Computed values

Crystal & Symmetry & Case & experiment & Method & Remark & Result \\
\hline
perovskite LaLuO$_3$ & - & chlorine atom occupying an oxygen lattice site (4-fold site), doped with 4.17% chlorine & - & DFT-PBEsol & doubtful: the moment doesn't fit the electron count, so bands are partly filled on this k-mesh & net spin magnetization integrated over the cell 0.535 Bohr magnetons; maximum site-projected spin moment 0.057 Bohr magnetons \\
monoclinic In$_4$Ga$_2$P$_3$As$_3$ & Cm & neutral phosphorus on the gallium site (next to 1 As and 3 P), calculated in a cell of 36 atoms & - & DFT (r2SCAN) & - & average outward relaxation of the first-neighbor shell around the defect 0.025 Å; displacement d$_{max}$ of the most displaced host atom 0.293 Å \\
monoclinic ordered PbSe$_{0.8}$Te$_{0.2}$ & C2/m & neutral selenium vacancy (site 1 of 2), supercell size: 30 atoms, reference: pure elements & - & DFT-PBEsol & - & energy of formation 2.2 eV \\
tetragonal VTiTaC$_3$ & I4mm & - & - & PET-OMAD-S (machine-learned potential) & - & bulk modulus 279 GPa \\
hcp Ru & - & (0001) surface, 6.4 Å thick & - & EAM (force field) & - & surface energy per unit area 3.0 J m-2 \\
CsCl-type CsI & - & (110) surface, 9.9 Å thick & CsI (Pm-3m): ionisation energy 6.45 eV (photoelectric threshold) & DFT (r2SCAN) & - & VBM depth below vacuum 5.1 eV \\
orthorhombic BaSrTiSnO$_6$ & Pmmm & - & - & LAK & doubtful: it includes the strain energy of another functional's geometry & formation energy -3.0 eV per atom \\
monoclinic ordered Hf$_{0.2}$Zr$_{0.8}$N & C2/m & oxygen atom occupying a nitrogen lattice site (site 2 of 3), 1 out of 15 & - & DFT-PBE & - & average DOS within approximately ±0.4 eV of the Fermi level 0.319 states/eV per atom \\
hexagonal Hg & P6/mmm & (11-20) surface, 14.0 Å thick & - & DFT-PBE & - & mean nearest-neighbor separation 3.273 Å; geometric slab thickness excluding atomic radii 11.55 Å; min. internuclear distance 3.194 Å \\
orthorhombic ordered Mg$_{0.75}$Zn$_{0.25}$F$_2$ & Immm & - & - & DFT-PBEsol & - & length of lattice vector a 6.153 Å; cell parameter along the b axis 6.568 Å; unit-cell parameter c 6.586 Å \\
triclinic Mg$_3$ZnGe$_2$Si$_2$N$_8$ & P1 & - & - & GLLB-SC & - & hole eff. mass (directional harmonic avg.) 1.474 m0 \\
monoclinic Li$_2$GaAlO$_4$ & C2/m & (010) surface, 7.1 Å thick & - & SevenNet-0 (machine-learned potential) & - & surface energy per unit area 1.6 J m-2 \\
spinel CdIn$_2$O$_4$ & Fd-3m & neutral cadmium vacancy, calculated in a cell of 28 atoms & - & PBE+D3(BJ) & - & net spin magnetization integrated over the cell 2 Bohr magnetons; maximum site-projected spin moment 0.477 Bohr magnetons \\
trigonal ordered MoS$_{1.5}$Se$_{0.5}$ & P3m1 & neutral sulfur self-interstitial, calculated in a cell of 24 atoms & MoS1.5Se0.5 (alloy, P63/mmc): optical gap 1.79 eV (1 layer, photoluminescence) & DFT (LDA) & doubtful: the cells may differ in a second way, such as a distortion that only some of them made, so their differences needn't come from the stated change & calculated largest energy gap near the Fermi level 0.311 eV; calculated E$_{LUMO}$ − E$_{HOMO}$ 0.311 eV \\
WS2 & - & sheet & - & DFT-PBEsol & - & length of lattice vector a 3.146 Å; mean nearest-neighbor separation 2.399 Å; thickness t measured between outermost atomic centres 3.136 Å; average distance from S to its 3 nearest neighbors 2.399 Å \\
orthorhombic K$_2$SiO$_3$ & Cmcm & - & - & WC & - & calculated bandgap 4.3 eV \\
inverse Heusler Mn$_2$RuSi & F-43m & (110) surface, 4.0 Å thick & - & DFT-PBEsol & - & net magnetic moment μ 1.5 μB per atom \\
SbGaSe2Te & Cm & sheet, 1 layer & - & DFT (LDA) & doubtful & VBM depth below vacuum 4.9 eV \\
cubic K$_2$SiF$_6$ & Fm-3m & (110) surface, 5.7 Å thick & - & DFT-PBEsol & - & mean nearest-neighbor separation 1.921 Å; geometric slab thickness excluding atomic radii 4.954 Å; min. internuclear distance 1.685 Å \\
Ca3AsBr3 & No. 221 & - & - & DFT-PBEsol & - & formation energy -1.9 eV per atom \\
rhombohedral MnS & R-3m & - & - & DFT-PBEsol & - & length of lattice vector a 3.574 Å; unit-cell parameter c 8.650 Å \\
monoclinic CdZn$_3$SO$_3$ & Pm & - & - & DFT-PBEsol & - & average distance from O to its 4 nearest neighbors 2.050 Å; average distance from S to its 4 nearest neighbors 2.351 Å \\
wurtzite BP & - & (10-10) surface, 8.3 Å thick & - & DFT-PBEsol & - & electron affinity 4.5 eV \\
ilmenite-type LiTaO3 & R-3 & (0001) surface, 9.7 Å film & - & MACE-MPA-0 (machine-learned potential) & - & surface energy per unit area 0.3 J m-2 \\